1. alpha-Zr2N2S: r2SCAN+rVV10 calculated density 5.56 g/cm3, energy relative to competing phases 11 meV per atom, cohesive energy of the solid 6.95 eV/atom
2. NaVO2(OH)2 in Fdd2, gap: HSE06, wavelength: 589, thickness: 500: r2SCAN with independent particles and HSE06's gap, at long wavelengths index of refraction n(λ → ∞) at the independent-particle level 1.78, independent-particle birefringence Δn in the long-wavelength limit 0.126
3. as-grown Si:Ga (Ga concentration 10^19.45 cm⁻³, growth at 900 °C): VASP (PBEsol with hybrid band edges) (remark: in holes, at the solubility limit) log₁₀ of the upper limit on doping in cm⁻³ 19.47
4. ZrNi4P2 in P42/mnm: r2SCAN meta-GGA calculated density 7.64 g/cm3, energy relative to competing phases -20 meV per atom, cohesive energy of the solid 5.29 eV/atom, DOS at E_F 0.82 per eV per atom
5. KCu2Se2 in I4/mmm: GGA-PBE V/N 22 Å3/atom; vs measured: KCu2Se2 (Fmmm): volume = 21.91 Å³/atom (diffraction)
6. TiNbMoB6 in Cm: r2SCAN meta-GGA calculated density 6.32 g/cm3, energy relative to competing phases 54 meV per atom, cohesive energy of the solid 6.70 eV/atom, DOS at E_F 0.34 per eV per atom
7. ordered Hg0.5Zn0.5O in R-3m: r2SCAN+rVV10 calculated density 9.34 g/cm3, energy relative to competing phases 49 meV per atom, cohesive energy of the solid 3.04 eV/atom
8. ErScOS2 in P4/nmm: r2SCAN meta-GGA calculated density 5.28 g/cm3
9. LaCuPb in P63/mmc: r2SCAN+rVV10 V/N 25 Å3/atom
10. RuSi4P4 in P1, (101) surface: HSE06, with the vacuum from r2SCAN+rVV10 HSE06 ionisation potential (IP) 5.92 eV, EA (HSE06) 3.69 eV
11. Zn-doped GaAs (10^19.7 cm⁻³) grown at 1000 °C with an anion share of 0.6: HSE (33% exact exchange) defect energies in mass action log10 hole carrier concentration (cm-3) 19.70, supersaturation of the dopant -0.326 eV
12. Zn-doped GaSb (10^19.6 cm⁻³) grown at 600 °C with an anion share of 0.5: HSE (33% exact exchange) defect energies in mass action log10 hole carrier concentration (cm-3) 19.60, base-10 logarithm of the compensating charge per cubic centimeter 13.77, supersaturation of the dopant -0.435 eV